Compound & Space group & System & Theory & Volume [Å³/atom] & experimental value \\
\hline
triclinic Pt$_{2}$Sn$_{12}$Ta$_{5}$Se$_{22}$ & P1 & without spin polarization & r2SCAN+rVV10 & 24.4 & - \\
Ca3Bi2Fe2O9 & Cmc21 & - & r2SCAN & 14.7 & - \\
cubic VIn$_{15}$P$_{16}$ & I$\bar{4}$3m & - & r2SCAN+rVV10 & 25.2 & - \\
trigonal Mn$_{7}$Pt$_{2}$I$_{14}$ & P$\bar{3}$ & - & r2SCAN+U+rVV10 & 32.6 & - \\
trigonal Hf$_{4}$In$_{2}$C$_{3}$Bi$_{2}$ & P$\bar{3}$m1 & - & r2SCAN+rVV10 & 19.4 & - \\
trigonal Sc$_{7}$GaN$_{7}$ & P3m1 & - & r2SCAN & 11.9 & - \\
monoclinic indium arsenate (InAsO$_{4}$) & P2/c & - & r2SCAN+rVV10 & 10.7 & - \\
tetragonal NaPd$_{4}$Si$_{4}$ & I4/m & - & r2SCAN & 18.1 & - \\
Sr2ErNbO6 & C2/m & - & r2SCAN & 13.9 & - \\
monoclinic indium monosulfide (InS) & Cm & without spin polarization & r2SCAN+rVV10 & 26.9 & InS (Pnnm): volume 23.29 Å³/atom (diffraction) \\
monoclinic Pa$_{3}$BrO$_{8}$ & C2/m & - & r2SCAN+rVV10 & 15.3 & - \\
tetragonal Na$_{10}$TaW$_{2}$SbS$_{16}$ & I$\bar{4}$ & - & r2SCAN & 25.3 & - \\
monoclinic La$_{6}$RuBi$_{3}$Se$_{2}$ & C2/m & - & r2SCAN+rVV10 & 31.9 & - \\
tetragonal GaSnSbO$_{6}$ & P4$_{2}$nm & - & HSE06 & 11.1 & - \\
monoclinic BiV$_{3}$O$_{9}$ & C2/m & - & r2SCAN & 12.8 & - \\
trigonal Cr$_{3}$Pt$_{2}$N$_{2}$ & P$\bar{3}$m1 & - & PBEsol & 10.4 & - \\
rhombohedral Y$_{2}$Ga$_{2}$Sb & R$\bar{3}$m & - & r2SCAN & 24.4 & - \\
tetragonal Hf$_{2}$HSe & P4/nmm & - & r2SCAN+rVV10 & 16.6 & - \\
monoclinic CsSc$_{8}$Si$_{2}$Te$_{8}$ & P2/m & - & r2SCAN+rVV10 & 29.3 & - \\
orthorhombic Mg$_{4}$B$_{6}$O$_{12}$(O$_{2}$) & Fmm2 & - & r2SCAN & 9.1 & - \\
Cu2CdGeTeS3 & Cm & - & r2SCAN & 21.8 & - \\
cation-ordered rock-salt lithium orthoniobate & - & - & HSE06 & 9.2 & volume 9.30 Å³/atom (295 K, diffraction) \\
tetragonal K$_{8}$Bi$_{3}$Pa$_{5}$O$_{24}$ & P4/m & - & r2SCAN & 15.7 & - \\
MnIn31As31S & R3m & - & r2SCAN+rVV10 & 27.9 & - \\
cubic PrHfO$_{3}$F & Fd$\bar{3}$m & - & r2SCAN & 12.8 & - \\
trigonal Cm$_{3}$O & P$\bar{3}$m1 & - & r2SCAN & 27.4 & - \\
rhombohedral KAlTe$_{2}$ & R3 & - & r2SCAN+rVV10 & 40.8 & - \\
hexagonal MgNb$_{3}$S$_{6}$ & P6$_{3}$/mcm & - & r2SCAN+rVV10 & 18.6 & - \\
NaCd3O4 & Pm-3m & - & r2SCAN & 12.5 & - \\
rhombohedral Nd$_{6}$Mg$_{20}$In$_{3}$ & R$\bar{3}$m & - & r2SCAN & 25.3 & - \\
Sc4TeSe2 & Cmcm & - & r2SCAN+rVV10 & 22.0 & - \\
tetragonal Fe$_{8}$Ga & I4/mmm & - & r2SCAN & 11.9 & - \\